DFT results

According to WC, tin (P6_3/mmc) (remark: doubtful) has a D(E) averaged from about 0.2 eV below to about 0.2 eV above EF of 0.054 states/eV per atom.

According to r²SCAN, CuPt (P4/mmm) has a D(E) averaged from about 0.2 eV below to about 0.2 eV above EF of 0.782 states/eV per atom and a mean carrier speed at the Fermi energy of 4.445 10⁵ m/s.

At the PW91 level, TmYAg2 (Fm-3m) (-0.75% biaxial strain in the (111) plane) shows a D(E) averaged from about 0.2 eV below to about 0.2 eV above EF of 3.505 states/eV per atom, a mean carrier speed at the Fermi energy of 1.069 10⁵ m/s, a spin polarization near EF of -81.50 % and a maximum spin magnetic moment on a single atom of 1.279 Bohr magnetons.

According to rSCAN, CoCu3 (Pmm2) has a D(E) averaged from about 0.2 eV below to about 0.2 eV above EF of 0.486 states/eV per atom, a mean carrier speed at the Fermi energy of 4.500 10⁵ m/s, a spin polarization near EF of -42.46 % and a maximum spin magnetic moment on a single atom of 1.871 Bohr magnetons.

At the PBE+D3(BJ) level, Sn2S2SeTe (P3m1) (+2% biaxial strain in the (0001) plane) shows a D(E) averaged from about 0.2 eV below to about 0.2 eV above EF of 0.242 states/eV per atom, an E_strained − E_unstrained of 6.252 meV/atom and an average in-plane stress (tensile positive) of 2.039 GPa.

According to PBE, CoAl3 (R-3m) has a D(E) averaged from about 0.2 eV below to about 0.2 eV above EF of 0.501 states/eV per atom, a mean carrier speed at the Fermi energy of 5.196 10⁵ m/s, a spin polarization near EF of -22.04 %, a maximum spin magnetic moment on a single atom of 0.614 Bohr magnetons, an intraband plasma frequency ωp (isotropic average) of 6.134 eV and an intraband plasma energy for polarisation parallel to the basal plane of 6.368 eV.

At the PBEsol level, LaY2 (P-6m2) (+1.2% uniaxial strain along [11-20]) shows a D(E) averaged from about 0.2 eV below to about 0.2 eV above EF of 1.821 states/eV per atom, an E_strained − E_unstrained of 0.656 meV/atom and a σ (uniaxial, tension positive) of 0.597 GPa.

At the PBE level, an atomically thin sheet of MoNbSe4 (biaxial strain ε∥ = +0.8%) shows a D(E) averaged from about 0.2 eV below to about 0.2 eV above EF of 0.620 states/eV per atom, an E_strained − E_unstrained of 1.208 meV/atom and an average in-plane stress (tensile positive) of 0.868 N/m.

At the LDA level, Pt3Ag3Si2 (Pmmm) shows a D(E) averaged from about 0.2 eV below to about 0.2 eV above EF of 0.523 states/eV per atom.

At the LAK level, Al3Rh (P-6m2) shows a D(E) averaged from about 0.2 eV below to about 0.2 eV above EF of 0.455 states/eV per atom.

According to WC, gray antimony (Sb) (remark: doubtful) has a D(E) averaged from about 0.2 eV below to about 0.2 eV above EF of 0.085 states/eV per atom.

At the TPSS level, TiMoSi (P3m1) shows a D(E) averaged from about 0.2 eV below to about 0.2 eV above EF of 0.637 states/eV per atom and a mean carrier speed at the Fermi energy of 2.894 10⁵ m/s.

According to PBE+D2, AgSbPCl (Amm2) has a D(E) averaged from about 0.2 eV below to about 0.2 eV above EF of 0.194 states/eV per atom.

According to r²SCAN, WTiSi4 (Amm2) (under biaxial strain of -1.2% in the (001) plane) has a D(E) averaged from about 0.2 eV below to about 0.2 eV above EF of 0.555 states/eV per atom, an E_strained − E_unstrained of 3.235 meV/atom and an average in-plane stress (tensile positive) of -2.830 GPa.

According to PBEsol+SOC, a sheet of HfTaS2Te2 has a D(E) averaged from about 0.2 eV below to about 0.2 eV above EF of 0.531 states/eV per atom.

At the PBEsol level, NbRu (P4/mmm) (-1.2% uniaxial strain along [110]) shows a D(E) averaged from about 0.2 eV below to about 0.2 eV above EF of 1.152 states/eV per atom, a mean carrier speed at the Fermi energy of 4.697 10⁵ m/s and a σ (uniaxial, tension positive) of -2.014 GPa.

At the PBEsol level, SnGePb6 (P-42m) shows a D(E) averaged from about 0.2 eV below to about 0.2 eV above EF of 0.247 states/eV per atom.

According to r²SCAN, NiCoSrBaO5 (Pmmm) (pressure: 8 GPa) has a D(E) averaged from about 0.2 eV below to about 0.2 eV above EF of 0.640 states/eV per atom, a spin polarization near EF of -86.96 % and a maximum spin magnetic moment on a single atom of 2.650 Bohr magnetons.

According to LDA (VWN), VSSe (P-6m2) (under biaxial strain of -2% in the (0001) plane) has a D(E) averaged from about 0.2 eV below to about 0.2 eV above EF of 1.004 states/eV per atom and a maximum spin magnetic moment on a single atom of 0.001 Bohr magnetons.

At the PBE level, Co3LaB (Pm-3m) shows a D(E) averaged from about 0.2 eV below to about 0.2 eV above EF of 0.697 states/eV per atom, a spin polarization near EF of -50.70 % and a maximum spin magnetic moment on a single atom of 0.222 Bohr magnetons.

According to LDA+SOC, GaInPSb (P3m1) has a D(E) averaged from about 0.2 eV below to about 0.2 eV above EF of 0.159 states/eV per atom and a mean carrier speed at the Fermi energy of 3.353 10⁵ m/s.

According to PBEsol, Bi8AuPd (C222) (-1.5% uniaxial deformation along [010]) has a D(E) averaged from about 0.2 eV below to about 0.2 eV above EF of 0.570 states/eV per atom, an E_strained − E_unstrained of 1.184 meV/atom and a σ (uniaxial, tension positive) of -0.794 GPa.

Experimentally, unstrained FeB (Pnma) has an ordered moment of 1.1 μB (for Fe, 4 K, magnetisation). At the PBEsol level, iron monoboride (Pnma) (+1% uniaxial deformation along [001]) shows a D(E) averaged from about 0.2 eV below to about 0.2 eV above EF of 0.801 states/eV per atom, a spin polarization near EF of -77.07 %, a maximum spin magnetic moment on a single atom of 1.163 Bohr magnetons, an E_strained − E_unstrained of 1.018 meV/atom and a σ (uniaxial, tension positive) of 4.004 GPa.

According to LDA, In2AlN2As (P3m1) has a D(E) averaged from about 0.2 eV below to about 0.2 eV above EF of 0.222 states/eV per atom.

At the LAK level, PtFeMn6N2 (P4/mmm) shows a D(E) averaged from about 0.2 eV below to about 0.2 eV above EF of 0.582 states/eV per atom, a spin polarization near EF of -7.41 % and a maximum spin magnetic moment on a single atom of 3.610 Bohr magnetons.

According to rSCAN, NbW2 (I4/mmm) (cell parameters taken from W2Mo) has a D(E) averaged from about 0.2 eV below to about 0.2 eV above EF of 0.359 states/eV per atom and a mean carrier speed at the Fermi energy of 9.002 10⁵ m/s.

At the BLYP level, B2 cobalt aluminide (Pm-3m) (pressure: 2.5 GPa) shows a D(E) averaged from about 0.2 eV below to about 0.2 eV above EF of 0.463 states/eV per atom.

At the LDA (VWN) level, Ag2Pt (I4/mmm) shows a D(E) averaged from about 0.2 eV below to about 0.2 eV above EF of 0.438 states/eV per atom and a mean carrier speed at the Fermi energy of 7.859 10⁵ m/s.

At the LDA level, GeSi3C3Sn (P3m1) shows a D(E) averaged from about 0.2 eV below to about 0.2 eV above EF of 0.224 states/eV per atom.

According to PBE, Bi-IV (Cmce) (-0.5% biaxial strain in the (001) plane) has a D(E) averaged from about 0.2 eV below to about 0.2 eV above EF of 0.569 states/eV per atom, an E_strained − E_unstrained of 0.492 meV/atom and an average in-plane stress (tensile positive) of -0.341 GPa.

At the PBE level, SnNiIn2 (Fm-3m) shows a D(E) averaged from about 0.2 eV below to about 0.2 eV above EF of 0.605 states/eV per atom and a mean carrier speed at the Fermi energy of 5.899 10⁵ m/s.

According to PBEsol, SiSn (Fm-3m) has a D(E) averaged from about 0.2 eV below to about 0.2 eV above EF of 0.524 states/eV per atom, a mean carrier speed at the Fermi energy of 12.92 10⁵ m/s and an energy per atom referenced to the Cm structure of 143.0 meV/atom.